{"compound": "C₄H₅AsO₄S", "space_group": "P1̄", "method": "rVV10", "heat of formation [eV/atom]": -0.43}
{"compound": "Ni₇Co", "space_group": "I4/mmm", "method": "vdW-DF2", "magnetization M [Bohr magnetons per atom]": 0.72}
{"compound": "Ga₄Ir₃Mn", "space_group": "Im3̄m", "method": "r²SCAN", "remark": "not the ground state", "electronic density of states near the Fermi level (within about 0.2 eV) [states/eV per atom]": 0.565, "electron spin polarization in an energy window around EF [%]": -25.29, "largest on-site spin moment [μB]": 3.350}
{"compound": "Al₃RhPt₂", "space_group": "P4/mmm", "method": "DFT-LDA", "electronic density of states near the Fermi level (within about 0.2 eV) [states/eV per atom]": 0.405}
{"compound": "MgLi2SiTe4", "space_group": "I-42m", "method": "r²SCAN-L", "V/N [Å³ per atom]": 30.0}
{"compound": "TlSiTe₃", "space_group": "C2/m", "method": "rev-vdW-DF2", "electronic density of states near the Fermi level (within about 0.2 eV) [states/eV per atom]": 0.554}
{"compound": "ferroelectric perovskite cadmium titanate", "space_group": "Pna2₁", "system": "(010) in-plane biaxial strain of -2.25%", "method": "GGA-PBEsol", "V/N [Å³ per atom]": 10.7, "experiment": "unstrained CdTiO3 (Pna21): volume 11.03 Å³/atom (diffraction)"}
{"compound": "tungsten disulfide (WS₂)", "space_group": "Pa3̄", "method": "vdW-DF2", "V/N [Å³ per atom]": 18.8, "experiment": "WS2 (R3m): volume 17.74 Å³/atom (diffraction)"}